Computed values

With SevenNet-l3i5 (machine-learned potential), we obtain for W2RuIr (I4/mmm) an isotropic shear modulus μ (Hill approximation) of 96.80 GPa, a Hill-averaged Young's modulus of 263.8 GPa, an elastic stiffness c11 of 372.6 GPa, an elastic stiffness c12 of 298.6 GPa, an elastic stiffness c13 of 271.4 GPa and an elastic stiffness c33 of 458.1 GPa.
Calculations on Ag3B (P6322) (on the lattice of Pd3B) with LDA (VWN) yield a near-Fermi-level density of states (DOS, window half-width ≈ 0.2 eV) of 0.193 states/eV per atom.
With r²SCAN, we obtain for Al2Zn3Y (P6/mmm, hexagonal) a cell volume per atom of 17.3 Å³/atom.
Calculations on MgSc2Se4 (R-3m) with vdW-DF3-opt2 yield a direction-averaged hole mass m_h (harmonic mean) of 1.308 m_0.
Calculations on In2Au (Fm-3m, cubic) (uniaxial strain ∥ [111]: +0.8%) with r2SCAN+SOC yield a cell volume per atom of 23.5 Å³/atom. In the lab, unstrained In2Au (Fm-3m) shows a volume of 22.91 Å³/atom (diffraction).
Calculations on Ga3In4N2As5 (R3m, rhombohedral) with r²SCAN yield a theoretical density of 5.626 g/cm3, an average nearest-neighbour interatomic distance of 2.366 angstrom, a lattice parameter along the a axis of 3.976 angstrom, a unit-cell edge length c of 69.27 angstrom and an average distance from the N site to its 4 nearest neighbors of 2.295 angstrom.
Calculations on CuGe2As3 (Cc) (on the lattice of CuSn2As3) with PET-MAD-S 1.6 (machine-learned potential) (remark: without LO-TO splitting) yield a top zone-centre optical mode of 232 cm⁻¹.
With GGA-PBEsol, we obtain for GeSiO4 (I4_1md, tetragonal) a lowest zone-center optical phonon frequency (negative if imaginary) of 183.0 cm⁻¹, a directionally averaged lattice thermal conductivity κ_L at room temperature of 30.59 W/mK, a lattice contribution to the thermal conductivity normal to the c axis at room temperature of 26.89 W/mK, a lattice contribution to the c-axis thermal conductivity at room temperature of 37.99 W/mK and a Tr(κ_L)/3 at room temperature with zero isotopic mass variance of 31.71 W/mK.
With HISS, we obtain for TeO2 (C2, monoclinic) (biaxial ε_∥ = -1.5%, (100) plane) a calculated E_g of 4.98 eV. As measured, unstrained TeO2 (α, P41212) has an optical gap of 3.75 eV.
Calculations on ZnRuTi2 (P4/mmm, tetragonal) with rMS-RPBEl yield a near-Fermi-level density of states (DOS, window half-width ≈ 0.4 eV) of 0.518 states/eV per atom.
With GGA-PBEsol, we obtain for AlB3N4 (P-43m, cubic) (uniaxial strain ∥ [111]: -3%) a calculated lowest direct bandgap of 3.150 eV.
With optB88-vdW, we obtain for In2AgSr (R3m, rhombohedral) an E_form of -0.32 eV atom⁻¹.
Calculations on Ag2Ba2S2Se (C2/m, monoclinic) (biaxial ε_∥ = +3%, (001) plane) with LDA yield a cell volume per atom of 27.7 Å³/atom.
Calculations on ZnTe (F-43m, cubic) (uniaxial strain ∥ [110]: -1.2%) with GGA-PBEsol yield a cell volume per atom of 27.8 Å³/atom. Measurements on unstrained ZnTe (F-43m) find a volume of 28.08 Å³/atom (diffraction).
Calculations on TaAgF6 (R-3m, rhombohedral) with GW (G0W0@HSE06) yield a calculated lowest direct bandgap of 8.001 eV.
With rVV10, we obtain for Ga3Cu3S3Te2Se (P31m, trigonal) an elastic stiffness c44 of 6.52 GPa and a ν (Hill average) of 0.297.
Calculations on NbAgK2O4 (I-4, tetragonal) with GGA-PBEsol yield an incompressibility of 43 GPa.
With revTPSS, we obtain for Cu3Li (Pmm2, orthorhombic) (remark: doubtful: it includes the strain energy of another functional's geometry) an E_form of 0.03 eV atom⁻¹.
With HSE, we obtain for CuBa2LiAs2 (P-6m2, hexagonal) a calculated lowest direct bandgap of 1.108 eV and a direction-averaged hole mass m_h (harmonic mean) of 0.188 m_0.
Calculations on BaPtBiO6 (P312) (+1% uniaxial strain along [11-20]) with MACE-MPA-0 (machine-learned potential) yield a lowest zone-center optical phonon frequency (negative if imaginary) of 73.79 cm⁻¹.
With GGA-PBEsol, we obtain for Na2GeN2 (I4/mmm) (+1.5% biaxial strain in the (100) plane) a cell volume per atom of 16.6 Å³/atom.
Calculations on ScAl4N5 (I-4m2) with rVV10 yield a cell volume per atom of 11.5 Å³/atom.
Calculations on CuNiAl (P4mm, tetragonal) with SevenNet-0 (machine-learned potential) yield an elastic stiffness c11 of 144.2 GPa, an elastic stiffness c12 of 172.6 GPa, an elastic stiffness c13 of 142.4 GPa, an elastic stiffness c33 of 226.6 GPa and an elastic stiffness c44 of 55.62 GPa.
Calculations on B4PNSb2 (R3m) with LDA yield a near-Fermi-level density of states (DOS, window half-width ≈ 0.2 eV) of 0.119 states/eV per atom.
With HISS, we obtain for RhPtScMg (F-43m, cubic) (remark: doubtful) a near-Fermi-level density of states (DOS, window half-width ≈ 0.2 eV) of 0.259 states/eV per atom.
With r²SCAN, we obtain for ZrHfSr2O6 (Cm, monoclinic) an orientationally averaged electronic relative permittivity ε_r,∞ of 3.697 and a long-wavelength index of refraction (isotropic average) of 1.923.
With HSE06+D3(BJ), we obtain for 2H-VTe2 a magnetic moment per atom of 0.33 μB/atom.
Calculations on InPt2Cd (Pmm2, orthorhombic) with HISS yield a cell volume per atom of 17.2 Å³/atom.
Calculations on Ti5ZrN6 (P4/mmm, tetragonal) with r²SCAN yield an E_form of -1.91 eV atom⁻¹.
With rev-vdW-DF2, we obtain for PtSSe (C2/m, monoclinic) (biaxial ε_∥ = +2.4%, (100) plane) a lowest zone-center optical phonon frequency (negative if imaginary) of 94.05 cm⁻¹.
Calculations on TaZrSi (I4/mmm, tetragonal) (under +4.5% shear between [001] and [100]) with optB88-vdW yield a near-Fermi-level density of states (DOS, window half-width ≈ 0.2 eV) of 0.528 states/eV per atom, a strain-induced change in total energy of 9.061 meV per atom and a shear stress σ_s of 3.499 GPa.
Calculations on MgV2O6 (C2/m) with MS2 (remark: doubtful: it includes the strain energy of another functional's geometry) yield an E_form of -2.55 eV atom⁻¹. Measurements on MgV2O6 (C2/m) find a formation enthalpy of -2208.3 kJ/mol (298 K).